* Ga₅CoTi (P4/mmm), +2% uniaxial strain along [001], other dimensions held: PBEsol average DOS within approximately ±0.2 eV of the Fermi level 0.421 states/eV per atom
* CuHf₃ (Pm-3m): PET-OMat-S (machine-learned potential) volume 19.5 Å³ per atom
* Zn₂CdSnO₄ (Pm): PBE CBM effective mass 0.49 mₑ
* Mn2BiSb3O8 (Ama2): r²SCAN net spin moment 0.00 μB/atom
* TiPtS2Se2 (P-3m1): GFN1-xTB (tight binding) (remark: doubtful: it relaxed to a cell whose proportions differ from the given one's by over 8%) volume 17.8 Å³ per atom
* TaCo6Ge6 (P6/mmm), -2% uniaxial strain along [1-100]: MACE-MPA-0 (machine-learned potential) volume 12.9 Å³ per atom
* HgRuAs2 (R3m), on the lattice of PbRuAs2: PBEsol mean nearest-neighbour distance 2.436 angstrom, mean Hg-site bond distance (CN = 4) 2.732 angstrom
* Nb₃TiCN₃ (P4/mmm), +2% biaxial strain in the (001) plane, other dimensions held: PBEsol average in-plane normal stress (+ tensile, − compressive) 13.69 GPa
* Ge₃Si₃N₈ (R3), -4.5% biaxial strain in the (0001) plane, other dimensions held: PBEsol mean nearest-neighbour distance 1.722 angstrom, shortest bond length from N to its first coordination sphere 1.697 angstrom, maximum distance from N to its first-shell neighbors 1.811 angstrom
* B2 CoTi: PBEsol (remark: doubtful) volume 12.6 Å³ per atom
* Nb₂TiCN₂ (P3m1), -1.2% uniaxial strain along [11-20]: PBEsol average DOS within approximately ±0.2 eV of the Fermi level 0.437 states/eV per atom, strain-induced change in total energy 1.519 meV atom⁻¹, applied uniaxial stress (σ > 0 for tension) -3.901 GPa
* BaFe2SnO6 (P4/mmm): PBEsol D_calc 6.863 g cm⁻³, mean nearest-neighbour distance 2.055 angstrom, cell parameter a 3.843 angstrom, c-axis lattice parameter 7.599 angstrom, mean Sn-site bond distance (CN = 12) 2.651 angstrom
* Hf₃Si₃N₈ (Pm): PET-MAD-S 1.6 (machine-learned potential) Voigt–Reuss–Hill shear modulus 32.62 GPa, E_Hill 91.96 GPa, Poisson's ratio (Hill) 0.410, speed of sound (longitudinal, polycrystalline) 5.732 km/s, transverse acoustic velocity vT in polycrystalline form 2.242 km/s, Debye temperature from elastic constants 318.7 K
* rock-salt YN (Fm-3m), -0.8% uniaxial strain along [110]: PBE calculated direct band gap 0.570 eV; vs observed: unstrained YN (Fm-3m): smallest direct gap = 1.45 eV (powder, optical absorption edge)
* Ruddlesden-Popper distrontium titanate: CHGNet 0.3.0 (machine-learned potential) (remark: without LO-TO splitting) highest-frequency Γ mode without LO–TO splitting 522 cm⁻¹; vs observed: highest zone-centre phonon = 578 cm⁻¹ (powder, Raman)
* Zn₄CdS₅ (R3m): PET-OMAD-S (machine-learned potential) E_f -0.77 eV per atom
* NbTaLi₂O₆ (R-3), +2% biaxial strain in the (0001) plane, other dimensions held: mBJ CBM effective mass 0.78 mₑ
* BiSbSe₃, 2D sheet: HSE06 calculated direct band gap 1.544 eV
* w-BN (P63mc), -1.2% biaxial strain in the (0001) plane: non-SCC DFTB (tight binding) strain-induced change in total energy 4.479 meV atom⁻¹, average in-plane normal stress (+ tensile, − compressive) -9.731 GPa
* WMoN₂ (P-3m1), -2.4% uniaxial strain along [0001]: PET-OMAD-S (machine-learned potential) volume 9.8 Å³ per atom
* PbCdSeTe (R3m): PET-OMat-S (machine-learned potential) Voigt–Reuss–Hill shear modulus 15.27 GPa, E_Hill 41.19 GPa, elastic stiffness c11 67.41 GPa, elastic stiffness c12 36.28 GPa, elastic stiffness c13 34.95 GPa, elastic stiffness c33 61.79 GPa
* Co₃Fe₅ (Im-3m), -1.5% biaxial strain in the (111) plane: CHGNet 0.3.0 (machine-learned potential) strain-induced change in total energy 4.383 meV atom⁻¹, average in-plane normal stress (+ tensile, − compressive) -4.287 GPa
* AlB₃N₄ (P-43m): r²SCAN D_calc 3.431 g cm⁻³, mean nearest-neighbour distance 1.639 angstrom, cell parameter a 3.823 angstrom, mean N-site bond distance (CN = 4) 1.658 angstrom
* PdTiZr₂Si₄ (Pm): MACE-MPA-0 (machine-learned potential) volume 16.1 Å³ per atom
* CuH2AsO4 (Pna21), -1.5% uniaxial strain along [010]: LDA calculated direct band gap 0.307 eV
* cadmium diarsenate (Cd₂As₂O₇) (C2/m), on the lattice of Cu2As2O7: HSE06 calculated bandgap 2.89 eV
* Zn₂CdO₃ (Imm2): SevenNet-l3i5 (machine-learned potential) volume 13.8 Å³ per atom
* Nb₂ZrCN₂ (P-3m1): PBE D_calc 7.697 g cm⁻³, mean nearest-neighbour distance 2.239 angstrom, cell parameter a 3.184 angstrom, c-axis lattice parameter 7.790 angstrom, mean Zr-site bond distance (CN = 6) 2.267 angstrom
* SnHf₂GeO₈ (Immm): SevenNet-l3i5+D3(BJ) (machine-learned potential) E_f -2.63 eV per atom
* Al₂PAs (P-4m2), +1.5% shear strain between [100] and [001]: PBE static dielectric constant 11.0
* NiCoMn₂ (Pmmm), +2.25% biaxial strain in the (100) plane: MEAM (force field) strain-induced change in total energy 9.829 meV atom⁻¹, average in-plane normal stress (+ tensile, − compressive) 5.931 GPa
* SiGe (P6₃/mmc): LDA incompressibility 86 GPa